Calculations on CuAl (Pmmn) with PBEsol yield a D(E) averaged from about 0.2 eV below to about 0.2 eV above EF of 0.245 states/eV per atom, a mean Fermi velocity ⟨vF⟩ of 8.234 10⁵ m/s, a free-carrier plasma energy averaged over all directions of 6.641 eV and a direction-averaged resistivity scaling figure of merit (ρ0λ) of 11.24 10⁻¹⁶ Ω m².

With LDA, we obtain for SnAgLi₂ (F-43m) a D(E) averaged from about 0.2 eV below to about 0.2 eV above EF of 0.251 states/eV per atom and a mean Fermi velocity ⟨vF⟩ of 10.44 10⁵ m/s.

With PBEsol, we obtain for epsilon-Ti₂N (P4₂/mnm) ((001) plane strained biaxially by +3.6%) a D(E) averaged from about 0.2 eV below to about 0.2 eV above EF of 0.498 states/eV per atom, a free-carrier plasma energy averaged over all directions of 3.582 eV, a free-carrier plasma energy in the ab plane of 2.879 eV, a bare c-axis plasma frequency ωp,c of 4.682 eV, a direction-averaged resistivity scaling figure of merit (ρ0λ) of 13.60 10⁻¹⁶ Ω m² and a ρ0λ within the basal plane of 20.73 10⁻¹⁶ Ω m².

Calculations on Co₂HfSi₂ (I4/mmm) with LDA yield a D(E) averaged from about 0.2 eV below to about 0.2 eV above EF of 0.485 states/eV per atom.

Calculations on α-Zr (P6₃/mmc) (at p = 4 GPa) with r2SCAN yield a D(E) averaged from about 0.2 eV below to about 0.2 eV above EF of 0.839 states/eV per atom, a mean Fermi velocity ⟨vF⟩ of 3.795 10⁵ m/s, a free-carrier plasma energy averaged over all directions of 4.185 eV, a free-carrier plasma energy in the ab plane of 4.030 eV, a bare c-axis plasma frequency ωp,c of 4.479 eV and a direction-averaged resistivity scaling figure of merit (ρ0λ) of 14.08 10⁻¹⁶ Ω m².

As measured, unstrained TaC (Fm-3m) has a plasma energy of 7.9 eV (fit to optical phase data). With r2SCAN, we obtain for rock-salt TaC ((001) plane strained biaxially by -1.6%) a D(E) averaged from about 0.2 eV below to about 0.2 eV above EF of 0.294 states/eV per atom, a mean Fermi velocity ⟨vF⟩ of 10.15 10⁵ m/s, a free-carrier plasma energy averaged over all directions of 8.610 eV, a free-carrier plasma energy in the ab plane of 8.669 eV, a bare c-axis plasma frequency ωp,c of 8.491 eV and a direction-averaged resistivity scaling figure of merit (ρ0λ) of 6.846 10⁻¹⁶ Ω m².

Calculations on CuRu₂ (P-3m1) with PW91 yield a D(E) averaged from about 0.2 eV below to about 0.2 eV above EF of 1.168 states/eV per atom and a mean Fermi velocity ⟨vF⟩ of 3.899 10⁵ m/s.

With PBEsol, we obtain for blue gold (In₂Au) (at p = 2 GPa) a D(E) averaged from about 0.2 eV below to about 0.2 eV above EF of 0.337 states/eV per atom, a mean Fermi velocity ⟨vF⟩ of 11.54 10⁵ m/s, a shear modulus (VRH average) of 23.81 GPa, a Young's modulus (Voigt–Reuss–Hill average) of 65.19 GPa, an elastic stiffness c11 of 109.0 GPa and an elastic stiffness c12 of 69.80 GPa.